Crystal  Symmetry  Case  Method  Remark  Result  experimental value
ScNbO4 (scandium niobate)  Cmc21, No. 36  +2.4% (001) biaxial strain, out-of-plane dimension fixed  hybrid DFT (HSE06)  without LO-TO splitting  maximum zone-center phonon frequency (no LO-TO splitting) 962 1/cm  -
Ag2CdPt  P-6m2, No. 187  -  r²SCAN+SOC  -  calculated bandgap energy 0.00 eV  -
BeAg2SiO4  I-4  -  DD-r²SCANH  -  calculated direct gap Eg,dir 4.186 eV  -
PtRu3Y2  R-3m, No. 166  -  DFT (r2SCAN)  -  bulk modulus B0 179 GPa  -
PtRh2Nb3  P4/mmm, No. 123  -  hybrid DFT (HSE06)  -  bulk modulus B0 250 GPa  -
AgTiZr2  P4/mmm, No. 123  with the lattice vectors of Zr2TiCu  hybrid DFT (HSE06)  -  calculated bandgap energy 0.00 eV  -
InCu4Ca  F-43m, No. 216  uniaxial strain ε = -1.5% along [001]  HSE03  without LO-TO splitting  maximum zone-center phonon frequency (no LO-TO splitting) 235 1/cm  -
Rb3BrI2  P-3m1, No. 164  -  DFT (r2SCAN)  -  calculated direct gap Eg,dir 4.371 eV  -
Al2NP  Pmc21, No. 26  uniaxial strain ε = -3% along [010]  B3LYP  -  calculated direct gap Eg,dir 2.334 eV  -
BaZnO2 (barium zincate)  P3121, No. 152  uniaxial strain ε = -2% along [1-100]  DFT-PBEsol  without LO-TO splitting  maximum zone-center phonon frequency (no LO-TO splitting) 627 1/cm  -
Al4IrTi  Cmmm, No. 65  -  MS1  -  cell volume per atom 18.5 A^3/atom  -
AuRb4I2Cl  P2/m, No. 10  -  PBEsol+D3  doubtful  electron effective mass 0.59 m_0  -
BaS  P63/mmc  -  DFT-PBEsol  -  ΔEf -2.10 eV atom⁻¹  BaS (Fm-3m): formation enthalpy -460.2 kJ/mol (298.15 K)
Pd4Se  P-421c, No. 114  uniaxial strain ε = +3.6% along [001]  OFR2  -  density of states N(E) averaged over approximately EF ± 0.2 eV 0.474 states/eV per atom; energy relative to the unstrained structure 3.816 meV atom⁻¹; tension-positive uniaxial stress 2.117 GPa  -
CdIn2S4 (cadmium indium sulfide)  I-42m, No. 121  +3% shear, axes [001] and [100]  r²SCAN+SOC  -  calculated direct gap Eg,dir 1.765 eV  unstrained CdIn2S4 (spinel, Fd-3m): smallest direct gap 2.62 eV (300 K, allowed transition, optical)
FrBrCl  C2/m, No. 12  -  DFT (r2SCAN)  without LO-TO splitting  maximum zone-center phonon frequency (no LO-TO splitting) 235 1/cm  -
PtMgSrGe2  I-4m2, No. 119  -  HSE12  -  lowest optical phonon frequency at Γ (imaginary shown as negative) 76.97 1/cm  -
CaTiF6  Fm-3m  -  hybrid DFT (HSE06)  -  cell volume per atom 17.6 A^3/atom  CaTiF6 (R-3m): volume 16.99 Å³/atom (diffraction)
Cd2Na2Cs2Te3Se  C2, No. 5  -  optB88-vdW  -  harmonic mean of the directional hole effective masses 0.375 m_0  -
Zn6Se2Te3S  P1, No. 1  -  DFT (r2SCAN)  -  ΔEf -0.70 eV atom⁻¹  -
HgTe (mercury telluride)  F-43m, No. 216  uniaxial strain ε = -1% along [111]  SG4  -  cell volume per atom 34.4 A^3/atom  unstrained HgTe (F-43m): volume 34.01 Å³/atom (diffraction)
LuMo5  P4/mmm  -1% uniaxial strain along [100]  HSE12+SOC  -  density of states N(E) averaged over approximately EF ± 0.2 eV 0.571 states/eV per atom; energy relative to the unstrained structure 1.597 meV atom⁻¹; tension-positive uniaxial stress -3.213 GPa  -
Al5Mo3  Fmm2, No. 42  -  DFT (r2SCAN)  -  density 5.720 g cm⁻³; nearest-neighbor distance averaged over all atoms 2.695 Å; lattice parameter along the a axis 6.531 Å; b lattice parameter 6.532 Å; unit-cell edge length c 11.51 Å; average nearest-neighbor distance at the 12-coordinate Mo site 2.826 Å  -
AlZr2Ti  I4/mmm, No. 139  -  DFT-PBEsol  -  direction-averaged ρλ 11.18 10⁻¹⁶ Ω m²; in-plane ρλ product 9.209 10⁻¹⁶ Ω m²; ρ0 × λ (∥ c) 19.50 10⁻¹⁶ Ω m²; isotropic Poisson ratio (VRH) 0.282; longitudinal sound speed in the polycrystalline material 5.698 km/s; S-wave velocity of the polycrystalline material 3.141 km/s  -